Task: estimate the r2SCAN+D3(BJ) result for C$_6$H$_6$O$_7$ (P2$_1$2$_1$2$_1$).
Answer: longest O–neighbour distance in the first coordination sphere 1.426 Å

Q: What does WC give for LuZrNO2 (Imma) (remark: doubtful: it includes the strain energy of another functional's geometry)?
A: The ΔE$_f$ is -2.69 eV/atom.

Task: estimate the HSEsol result for ScIr$_2$Cd (Fm$\bar{3}$m) (at the lattice parameters of ScIr$_2$In).
Answer: calculated E$_g$ 0.00 eV

Q: What does SevenNet-0 (machine-learned potential) give for LaInTeSe (R3m)?
A: The atomic volume is 34.3 A^3/atom.

Q: What does rVV10 give for C2ZnN2Se2 (P21/c)?
A: The atomic volume is 19.5 A^3/atom.

Q: What does optPBE-vdW give for Co3PdNi4 (Cm)?
A: The magnetization M is 0.98 μB per atom.

Q: What does vdW-DF-cx give for Sc$_5$Co$_4$Sb (P4/mmm)?
A: The density of states N(E) averaged over approximately E$_F$ ± 0.2 eV is 0.510 states/eV per atom, the spin polarisation near the Fermi level is 3.38 % and the maximum local spin moment is 0.330 Bohr magnetons.

Q: What does DFT-PBEsol give for TiCr$_2$B$_4$ (Immm)?
A: The ΔE$_f$ is -0.75 eV/atom.

Task: estimate the DFT-PBEsol result for Ni2Co4Pd (R3m).
Answer: spin polarisation near the Fermi level -72.37 % and maximum local spin moment 1.757 Bohr magnetons

Task: estimate the DFT-PBEsol result for CaAuBi (P6$_3$mc) (+1.5% equibiaxial strain in (0001)).
Answer: atomic volume 25.9 A^3/atom
When unstrained CaAuBi (F-43m) is measured, the volume is 26.80 Å³/atom (diffraction).

Q: What does GW (G₀W₀@PBE) give for MgZn$_3$STe$_3$ (Amm2) ([100] axis strained uniaxially by +2%)?
A: The calculated E$_g$ is 1.33 eV.

Q: What does DFT-r2SCAN give for Bi$_2$SbS$_2$ (C2/m)?
A: The ΔE$_f$ is -0.25 eV/atom.

Q: What does OFR2 give for Cr$_3$NiN (P$\bar{4}$m2)?
A: The ΔE$_f$ is -0.13 eV/atom.

Task: estimate the DFT-PBEsol result for HfMgTi$_2$Bi$_2$ (I4mm).
Answer: ΔE$_f$ -0.18 eV/atom

Q: What does PET-OMat-S (machine-learned potential) give for Rb₂UBr₆ (Fm-3m) (+3% biaxial strain in the (001) plane)?
A: The strain energy E$_s$ is 2.322 meV/atom and the mean in-plane stress (negative in compression) is 0.288 GPa.

Task: estimate the DFT-HSE06 result for MgV$_5$O$_{12}$ (C2) ([100] axis strained uniaxially by -1%).
Answer: atomic volume 13.5 A^3/atom

Task: estimate the r2SCAN+rVV10 result for Bi₄SSeTe₄ (R3m) (+1% uniaxial strain along [11-20]).
Answer: unit-cell parameter a 4.291 Å, c 60.74 Å, density 7.449 g cm⁻³, mean NN distance 3.024 Å, shortest center-to-vertex distance in the S coordination polyhedron 3.012 Å and longest S–neighbour distance in the first coordination sphere 3.031 Å

Q: What does r2SCAN0 give for C$_{22}$H$_{18}$B$_2$ (P2$_1$/c) (at 4 gigapascals)?
A: The calculated direct gap E$_g$,dir is 3.494 eV.

Q: What does PBEsol+DMFT give for V$_3$IrNi$_3$Si$_5$ (R3m)?
A: The highest long-lived on-site d-electron moment in the paramagnetic (PM) phase is 0.683 Bohr magnetons, the maximum equal-time d-shell moment is 2.033 Bohr magnetons and the mass enhancement m*/m is 1.522.

Q: What does DFT-r2SCAN give for CaAuIn (Pnma) (at 4 gigapascals)?
A: The density of states N(E) averaged over approximately E$_F$ ± 0.4 eV is 0.400 states/eV per atom.

Q: What does DFT-PBEsol give for Cs$_2$NbBr$_4$I$_2$ (I4/mmm)?
A: The ΔE$_f$ is -1.39 eV/atom.

Q: What does DFT-r2SCAN give for IrRu$_7$ (Fm$\bar{3}$m)?
A: The density is 13.65 g cm⁻³, the mean NN distance is 2.685 Å, the unit-cell parameter a is 7.593 Å and the average of the 12 shortest interatomic distances from the Ru site is 2.685 Å.

Q: What does DFT-HSE06 give for Ag$_4$Au$_4$Al (Cm)?
A: The calculated E$_g$ is 0.00 eV.

Q: What does PET-OMAD-S (machine-learned potential) give for ZrPdGe (P6$_3$mc)?
A: The atomic volume is 17.3 A^3/atom.